Calculated properties

Q: What does SCAN+rVV10 give for Mg2TaN3 (Cmce)?
A: The theoretical band-gap energy is 1.9 eV.

Task: estimate the PBEsol result for 4H-Ge (shear strain of +3% between the [0001] and [11-20] directions).
Answer: theoretical band-gap energy 0.0 eV

Q: What does r2SCAN give for rhombohedral indium tungsten oxide In6WO12 (R-3, no. 148) (shear strain of +1.8% between the [1-100] and [0001] directions)?
A: The theoretical band-gap energy is 2.7 eV.

Task: estimate the HSE06 result for trigonal tantalum titanium carbide TaTi5C4 (P3m1, no. 156).
Answer: theoretical band-gap energy 0.0 eV

Task: estimate the HISS result for tetragonal Fe2WCSn (P4/mmm, no. 123) (+1% (001) biaxial strain).
Answer: theoretical band-gap energy 0.0 eV

Experiment gives unstrained CdAl2Se4 (I-4) a band gap of 3.08 eV (13 K, optical energy gap).
Q: What does HSE06@PBE give for thiogallate-type CdAl2Se4 (+1.6% (001) biaxial strain, out-of-plane dimension fixed)?
A: The theoretical band-gap energy is 2.8 eV.

In the lab, HfSiO4 (amorphous) shows a band gap of 6.0 eV.
Q: What does PBE0 give for HfSiO4 (P-4m2)?
A: The theoretical band-gap energy is 4.9 eV.

Q: What does revPBE0 give for tetragonal YGeTaO6 (P4_2nm, no. 102)?
A: The theoretical band-gap energy is 5.1 eV.